First-principles data

Formula  Symmetry  Case  Theory  Remark  Result  measured
SnGe₈C  R3m, rhombohedral  -  r²SCAN  -  formation enthalpy 0.33 eV per atom  -
LaTaO₄ (lanthanum tantalate)  I4₁/a, tetragonal  -  r²SCAN  without LO-TO splitting  highest optical phonon frequency at Γ 827 cm^-1  LaTaO4 (P21/c): highest zone-centre phonon 832 cm⁻¹ (polycrystal, 97.5% dense, infrared reflectivity fit)
CuAgHgGeS₄  I-4, tetragonal  -  HSE12s  -  hole effective mass (harmonic mean over directions) 0.389 m_e  -
CaCu₄As₂  R-3m, rhombohedral  -  HSE06  -  DOS near E_F (about ±0.2 eV) 0.116 states/eV per atom  -
Hf₆PtAl₂  P-62m, hexagonal  -  PET-OMAD-S (machine-learned potential)  -  min. optical phonon freq. at Γ (imag. as negative) 78.93 cm^-1  -
PtPd₃  Cmmm, orthorhombic  -  r²SCAN  -  formation enthalpy -0.03 eV per atom  -
Rh2CuGa  Fm-3m  -  LDA+SOC  -  formation enthalpy -0.37 eV per atom  -
Y₃Zn₂Ga  P4/mmm, tetragonal  -  HSEsol  -  calculated energy gap 0.00 eV  -
Mg₅Se₂Te₃  R3m, rhombohedral  -  r²SCAN  without LO-TO splitting  highest optical phonon frequency at Γ 314 cm^-1  -
Zr₃N₄ (zirconium(IV) nitride)  C2/m, monoclinic  -  r²SCAN  -  calculated energy gap 1.16 eV  Zr3N4 (phase not stated): band gap 2.2 eV (approximate value)
Zr₃Ti₃Ge₂As  P-62m, hexagonal  biaxially strained by -1% in the (0001) plane  PBEsol+DMFT  -  largest lasting magnetic moment of any d shell in the paramagnetic regime 0.106 μ_B; maximum instantaneous local moment of a d shell 1.637 μ_B; m*/m_band 1.103  -
rock-salt magnesium selenide  Fm-3m, cubic  -  r²SCAN  -  highest zone-center phonon frequency of the computed cell 216.7 cm^-1  -
Pb₃SnSTe₃  R3m, rhombohedral  uniaxial strain ε = +1% along [0001]  r²SCAN  -  energy difference ΔE with respect to the unstrained lattice 0.123 meV/atom; uniaxial stress (tension positive) 0.187 GPa  -
hexagonal Sb₂Te  P-3m1, trigonal  +3% biaxial strain in (0001), no Poisson relaxation  BEEF-vdW  without LO-TO splitting  highest optical phonon frequency at Γ 160 cm^-1  Sb2Te (P-3m1): highest zone-centre phonon 162 cm⁻¹ (film, Raman at room temperature)
MgHg₃SSe₂Te  Cm, monoclinic  +2.4% biaxial strain in (100), no Poisson relaxation  PBEsol  -  energy difference ΔE with respect to the unstrained lattice 10.90 meV/atom; average in-plane normal stress (+ tensile, − compressive) 2.430 GPa  -
MgIr3  Imm2  -  LDA  -  cell volume per atom 14.0 Å³ per atom  -
3R-molybdenum diselenide  -  biaxially strained by +2.4% in the (0001) plane  PBEsol on HSE06 bands+SOC  doubtful: the differences between the cells may be largely numerical noise or rounding  hole drift mobility perpendicular to the plane of strain (T = 300 K) 103.8 cm2/V·s  -
Cu₂Hg₂Sc₂TeS₅  P1, triclinic  -  BEEF-vdW  doubtful: it includes the strain energy of another functional's geometry  formation enthalpy -0.76 eV per atom  -
BaAg₂AuZn  I4mm, tetragonal  -  rev-vdW-DF2  -  calculated energy gap 0.00 eV  -
Ga₂Al₃P₅  Cm, monoclinic  in the Ga₂Al₃As₅ lattice  r²SCAN  -  total (electronic + ionic) dielectric constant 11.3  -
InGaSb₂O₈  P-1, triclinic  -  MACE-MPA-0 (machine-learned potential)  -  K_0 166 GPa  -
Na₄Se₃S  P3m1, trigonal  -  PBEsol  doubtful  mean high-frequency relative permittivity 5.917; long-wavelength refractive index n_∞ averaged over polarisation directions 2.433  -
CaSc₂Ni₃  P4/mmm, tetragonal  -  SevenNet-l3i5 (machine-learned potential)  -  formation enthalpy -0.38 eV per atom  -
GeSi₃  P-4m2, tetragonal  [100], [001] shear strain component = +3%  r²SCAN  -  energy difference ΔE with respect to the unstrained lattice 4.607 meV/atom; shearing stress 2.385 GPa  -